Calculated properties

Within GW (G0W0@HSE06), C3H5AuClN in P21/m (at p = 1 GPa) is found to have a calculated minimum direct band gap of 5.887 eV. Fe9Co2Mn in P4/mmm was studied in DFT (PBEsol), where its polycrystalline transverse sound velocity equals 3.508 km/s and its Debye temperature from elastic constants equals 526.3 K. Within MS0, LuMnRh2 in Pmmm is found to have a net spin moment of 0.0 Bohr magnetons per atom. Within AM05, CoFe3Ni4 in P4/mmm (+3% shear strain between [100] and [001]) is found to have a net spin moment of 1.5 Bohr magnetons per atom. YGaBr6 in Fm-3m was studied in AM05, where its average volume per atom equals 38 Å³/atom. Mg4SiGeO8 in F-43m ((001)-plane biaxial strain: -1.5%) was studied in r2SCAN meta-GGA, where its energy difference ΔE with respect to the unstrained lattice equals 5.347 meV/atom and its mean in-plane normal stress in the tension-positive convention equals -5.702 GPa. Within r2SCAN+rVV10, PbH4 in C2/c (at p = 2 GPa) (remark: doubtful) is found to have a directionally averaged hole effective mass (harmonic mean) of 0.898 m₀. Within DFT-LDA, NbMnRuGa in F-43m is found to have a ΔH_f of -0.3 eV/atom. HfRhIn5 in P4/mmm (at 0.5 GPa) was studied in DFT-LDA, where its D(E) averaged from about 0.2 eV below to about 0.2 eV above E_F equals 0.406 states/eV per atom. Within WC, Ga2In3N5 in C2/m (remark: doubtful: it includes the strain energy of another functional's geometry) is found to have a ΔH_f of 0.1 eV/atom. Within HSE06+D3, C16H4F6P2Te2 in P-1 is found to have an average volume per atom of 14 Å³/atom. C6H6O4 in P21 (at 2 GPa) was studied in r2SCANh, where its calculated band gap equals 4.2 eV. ZrSi3C4 in Amm2 (on the lattice of TiSi3C4) was studied in DFT (PBEsol), where its Debye temperature from elastic constants equals 640.5 K. Within rVV10, C6H4BCl3N2Se in C2/m (at p = 6 GPa) is found to have an electron band mass of 2.27 m₀. K2RbAsF6 in Fm-3m was studied in r2SCAN meta-GGA, where its median energy of optical excitations equals 10.57 eV. C12H14Cl4N4O2Pt in P-1 (at p = 4.5 GPa) was studied in r2SCAN+D3(BJ), where its calculated minimum direct band gap equals 1.874 eV. Within r2SCAN+D3(BJ), C2N2Se3 in Pnma (at p = 2 GPa) is found to have an average volume per atom of 19 Å³/atom. As measured, C2N2Se3 (Pnma) at ambient pressure has a volume of 21.99 Å³/atom (diffraction). Within PBEsol+DMFT, YTi2B2 in I4/mmm (fixed LaTi2B2 cell) is found to have a largest long-lived d-shell local moment in the paramagnetic state of 0.216 Bohr magnetons, a largest instantaneous d-shell magnetic moment of 1.585 Bohr magnetons and a quasi-particle mass in units of the bare band mass of 1.168. Within rSCAN, CuAl2-type FeGe2 is found to have a D(E) averaged from about 0.2 eV below to about 0.2 eV above E_F of 0.398 states/eV per atom, a degree of spin polarisation around E_F of -9.75 % and a largest local magnetic moment (spin contribution) of 1.925 Bohr magnetons. In experiments on FeGe2 (I4/mcm), the ordered moment is 1 μB (for Fe, 4.2 K, approximate). GaAl2Se3 in C2/m (fixed GaAl2Te3 cell) was studied in r2SCAN-L, where its electron band mass equals 0.36 m₀. Within HSE06 hybrid DFT, CsHTe in P21/m (at p = 1 GPa) is found to have a calculated band gap of 2.6 eV. BaIrIn2 in Cmcm (at p = 1 GPa) was studied in revTPSS, where its D(E) averaged from about 0.2 eV below to about 0.2 eV above E_F equals 0.501 states/eV per atom. Hg3Zn3S2Se4 in Cm was studied in Stillinger-Weber (force field), where its average volume per atom equals 24 Å³/atom. ordered GeSe0.25Te0.75 in Pm (-1.6% strain applied along the [100] axis) was studied in evGW0@r2SCAN, where its calculated minimum direct band gap equals 0.434 eV.